Y2Si2O7 in P21/m, -1% biaxial strain in the (001) plane / DFT-PBEsol / volume 13 Å³ per atom [measured: unstrained Y2Si2O7 (P21/m): volume = 12.79 Å³/atom (diffraction)]
orthorhombic Al4InP2Sb3 in Imm2, No. 44, +0.75% uniaxial strain along [001] / vdW-DF2 / volume 29 Å³ per atom